orthorhombic Fe₂CoPtNi₈ (space group Amm2, no. 38), -1.2% uniaxial strain along [001] by DFT (PBEsol) → electronic DOS in a window of about ±0.4 eV centered on the Fermi energy 1.069 states/eV per atom, spin polarisation in the vicinity of the Fermi level -50.50 %, max. atomic spin moment m_s 2.772 Bohr magnetons, E(ε) − E(0) 1.437 meV atom⁻¹, axial stress under uniaxial loading (tensile positive) -3.502 GPa
hexagonal Ti₃Ir₃GeSi₂ (space group P6̄, no. 174), -1% biaxial strain in the (0001) plane by DFT (PBEsol) → strain perpendicular to the (0001) plane 0.888 %
orthorhombic KTiOSe (space group Pmm2, no. 25), +0.75% biaxial strain in the (100) plane by SCAN → max. atomic spin moment m_s 0.890 Bohr magnetons
GaSe, 2D sheet by DFT (r2SCAN) → hole effective mass m_h* harmonically averaged over directions 2.754 m0, mean in-plane stiffness (2D Young's modulus) 77.24 N/m
tetragonal Ba₂AlNbO₆ (space group P4/mmm, no. 123) by DFT (PBE) → volume per atom 13 Å³/atom
rock-salt LuTe (space group Fm3̄m, no. 225) by PBE+D3 → volume per atom 27 Å³/atom [measured: volume = 26.48 Å³/atom (diffraction)]
α-Sn by DFT (PBEsol) → volume per atom 35 Å³/atom [measured: volume = 34.19 Å³/atom (diffraction)]
hexagonal-diamond Ge, +2.4% uniaxial strain along [11-20], other dimensions held by GFN1-xTB (tight binding) → lowest optical-branch frequency at the BZ center (negative for an imaginary mode) 50.40 cm⁻¹
hexagonal Co₂IrNiAs₂ (space group P6̄2m, no. 189), +2% biaxial strain in the (0001) plane by MACE-MPA-0 (machine-learned potential) (remark: doubtful: it relaxed to a cell whose proportions differ from the given one's by over 8%) → E(ε) − E(0) 5.980 meV atom⁻¹, mean in-plane stress σ_∥ (positive = tensile) 3.184 GPa
Bi₂Te₂Se, 2D sheet, +1.5% biaxial strain in its plane by DFT-LDA → electron affinity χ 5.0 eV
rock-salt ScN by DFT (PBEsol) → volume per atom 11 Å³/atom [measured: volume = 11.39 Å³/atom (diffraction)]
orthorhombic Rb₂PbO₃ (space group Cmcm, no. 63) by DFT (PBEsol) → calculated density 5.842 g/cm³, avg. NN distance r_NN 2.316 Å, cell length a 10.78 Å, unit-cell edge length b 7.464 Å, lattice parameter c 6.024 Å, mean Rb-site bond distance (CN = 5) 2.924 Å [measured: Rb2PbO3 (Pnma): density = 5.69 g/cm³ (directly measured, not X-ray density)]